{"formula": "Ga", "sg": "Cmcm, orthorhombic", "xc": "r2SCAN meta-GGA", "density of states within about 0.2 eV of the Fermi level [states/eV per atom]": 0.320, "mean Fermi velocity [10⁵ m/s]": 14.86}
{"formula": "ordered Mg₀.₂₅Hg₀.₇₅O", "sg": "I4/mmm, tetragonal", "xc": "DFT (PBEsol)", "density of states within about 0.2 eV of the Fermi level [states/eV per atom]": 0.094}
{"formula": "MoPbF₆", "sg": "R-3m, rhombohedral", "case": "same cell size and shape as BaMoF₆", "xc": "LDA+SOC", "density of states within about 0.2 eV of the Fermi level [states/eV per atom]": 0.951, "largest spin moment on one atom [μB]": 1.627, "largest orbital moment on one atom, in size [μB]": 0.386}
{"formula": "MoSi2-type Zr2Pd", "sg": "I4/mmm", "case": "+1.5% shear strain between [110] and [001]", "xc": "DFT (PBEsol)", "density of states within about 0.2 eV of the Fermi level [states/eV per atom]": 0.672, "mean Fermi velocity [10⁵ m/s]": 4.269, "energy relative to the unstrained cell [meV/atom]": 0.925, "shear stress [GPa]": 1.012}
{"formula": "full-Heusler GaRu₂Nb", "xc": "DFT (PBEsol)", "density of states within about 0.2 eV of the Fermi level [states/eV per atom]": 0.073}
{"formula": "NiTaHfSi₃", "sg": "Amm2, orthorhombic", "xc": "SCAN", "density of states within about 0.2 eV of the Fermi level [states/eV per atom]": 0.469}
{"formula": "PtAuMoTa", "sg": "Pmmm, orthorhombic", "case": "same cell size and shape as TaMoRhPt", "xc": "DFT-LDA", "density of states within about 0.2 eV of the Fermi level [states/eV per atom]": 0.957, "mean Fermi velocity [10⁵ m/s]": 3.508}
{"formula": "cubic Laves phase Ir₂La", "case": "same cell size and shape as NdIr₂", "xc": "AM05+U", "density of states within about 0.2 eV of the Fermi level [states/eV per atom]": 0.569}
{"formula": "InZr₂N", "sg": "R-3m, rhombohedral", "xc": "DFT-LDA", "density of states within about 0.2 eV of the Fermi level [states/eV per atom]": 0.435, "mean Fermi velocity [10⁵ m/s]": 3.673}
{"formula": "BaN2", "sg": "C2/c", "xc": "OFR2", "density of states within about 0.2 eV of the Fermi level [states/eV per atom]": 0.481}
{"formula": "L12 Pt₃Cr", "case": "(110) biaxial strain, ε = +0.75%", "xc": "DFT (PBEsol)", "density of states within about 0.2 eV of the Fermi level [states/eV per atom]": 1.199, "mean Fermi velocity [10⁵ m/s]": 2.948, "spin polarisation near the Fermi level [%]": 58.24, "largest spin moment on one atom [μB]": 2.698, "energy relative to the unstrained cell [meV/atom]": 2.363, "mean in-plane stress, positive in tension [GPa]": 3.448, "expt.": "unstrained Pt3Cr (Pm-3m): ordered moment 2.88 μB (for Cr, polarized neutron diffraction)"}
{"formula": "YZrF6", "sg": "Fm-3m", "case": "+1% uniaxial strain along [110]", "xc": "HSE06 hybrid DFT", "density of states within about 0.2 eV of the Fermi level [states/eV per atom]": 0.553, "energy relative to the unstrained cell [meV/atom]": -9.483, "uniaxial stress, positive in tension [GPa]": -0.634}